Calculated properties

With PBEsol, we obtain for ZrSn5N8 (F-43m, No. 216) (remark: doubtful) a hole mass (harmonic mean over directions) of 0.895 m_e.

Calculations on CaCo2O4 (Pmmn, No. 59) with r²SCAN+rVV10 yield an energy of formation of -2.00 eV per atom.

With SCAN, we obtain for AuBiS2 (P3m1, No. 156) a density of states within about 0.2 eV of the Fermi level of 0.247 states/eV per atom and a mean Fermi velocity of 5.287 10⁵ m/s.

Calculations on wurtzite BN (biaxial ε∥ = +0.8%, (10-10) plane) with PBEsol yield an energy relative to the unstrained cell of 2.246 meV/atom and a mean in-plane stress, positive in tension of 8.048 GPa.

With r2SCAN, we obtain for Nb3Mo3AgAl (Pmm2, No. 25) (uniaxially strained by +1.2% along [010]) a density of states within about 0.2 eV of the Fermi level of 1.013 states/eV per atom, an energy relative to the unstrained cell of 1.890 meV/atom and a uniaxial stress, positive in tension of 3.288 GPa.

Calculations on Al5NP4 (R3m, No. 160) with PBE yield a mean electron mass of 0.21 electron masses.

Calculations on GaAlP2 (P3m1, No. 156) (at 6 GPa) with GFN1-xTB (tight binding) yield a volume of 20.4 Å³ per atom.

With r²SCAN+rVV10, we obtain for Pb2BiTaO6 (P4/mmm, No. 123) an energy of formation of -1.68 eV per atom.

Calculations on LiBiHf2O6 (C2/m, No. 12) (biaxial ε∥ = -1.6%, (001) plane) with HSE06@PBE yield a calculated smallest direct gap of 4.202 eV.

Calculations on NaAuRe2O8 (I-4) with SevenNet-l3i5 (machine-learned potential) yield an energy of formation of -1.40 eV per atom.

With PBEsol, we obtain for HfVS4 (P21/m, No. 11) a volume of 17.4 Å³ per atom.

Calculations on Sb2CO5 (Imm2) (at 3 GPa) with LDA yield a volume of 12.2 Å³ per atom.

With PBE, we obtain for TaReS2Te2 (P-6m2, No. 187) a density of states within about 0.2 eV of the Fermi level of 1.039 states/eV per atom.

Calculations on InGa3P4 (P3m1, No. 156) with TPSS yield a hole mass (harmonic mean over directions) of 0.269 m_e.

With rigid-ion Morse (force field), we obtain for ferroelectric orthorhombic ZrO2 (uniaxially strained by +2.4% along [001]) an energy relative to the unstrained cell of 8.664 meV/atom and a uniaxial stress, positive in tension of 10.17 GPa.

With PBEsol, we obtain for Co6TiSiGe5 (P6mm, No. 183) (at 5 GPa) a lattice constant a of 4.888 Å, a lattice constant c of 7.591 Å, a density of 8.380 g/cm³, a mean distance to the nearest neighbour of 2.396 Å, a shortest distance from Co to its first shell of neighbours of 2.358 Å and a longest distance from Co to its first shell of neighbours of 2.542 Å.

With PBE, we obtain for rock-salt CrN (Fm-3m) (-2% uniaxial strain along [111]) (remark: not the ground state) a mean Fermi velocity of 2.216 10⁵ m/s, a spin polarisation near the Fermi level of 70.18 %, a largest spin moment on one atom of 2.407 μB, an energy relative to the unstrained cell of 2.601 meV/atom and a uniaxial stress, positive in tension of -4.637 GPa. Experimentally, unstrained CrN (Fm-3m) has an ordered moment of 2.4 μB (for Cr, in the orthorhombic phase below the Néel point, by neutron diffraction).

Calculations on AgInOSe (Pmm2) (at 2 GPa) with PBEsol+D3(BJ) yield a density of states within about 0.2 eV of the Fermi level of 0.327 states/eV per atom.

Calculations on Cs2NaAuCl6 (I4/mmm, No. 139) with PBE+D3 yield a mean electron mass of 1.80 electron masses.

With r2SCAN, we obtain for CdZnSeTe (R3m, No. 160) (remark: without LO-TO splitting) a top optical phonon of 204 cm⁻¹.

With PBE, we obtain for Na2YAuCl6 (Fm-3m) (at 2 GPa) a mean electron mass of 0.41 electron masses.

With MACE-MPA-0 (machine-learned potential), we obtain for Cu2SnS3 (Cc, No. 9) (biaxial ε∥ = -0.8%, (100) plane) an energy relative to the unstrained cell of 1.003 meV/atom and a mean in-plane stress, positive in tension of -0.995 GPa.

With PBE+U, we obtain for Pb4AlV3O13 (R3m, No. 160) a volume of 12.7 Å³ per atom.

Calculations on YNbO4 (Imm2, No. 44) with SevenNet-0 (machine-learned potential) yield a shear modulus (Hill average) of 15.63 GPa, a Young's modulus (Hill average) of 44.38 GPa, a Poisson's ratio (Hill average) of 0.420, a longitudinal speed of sound in a polycrystal of 6.148 km/s, a transverse speed of sound in a polycrystal of 2.287 km/s and an elastic Debye temperature of 272.7 K.